MACE-MPA-0 (machine-learned potential) gives TiNbO4 (space group Cmmm) a mean atomic volume of 11.5 Å³ per atom. GGA-PBE predicts that MgGeO3 (space group C2/m) has a mean atomic volume of 10.7 Å³ per atom. Experimentally, MgGeO3 (C2/c) has a volume of 10.88 Å³/atom (293 K, diffraction). GGA-PBEsol gives LiLaSb2 (space group P4/nmm) a mean atomic volume of 25.6 Å³ per atom. GGA-PBE gives LiNbO3-type LiTaO3 a mean atomic volume of 10.8 Å³ per atom. When it is measured, the volume is 10.56 Å³/atom (diffraction).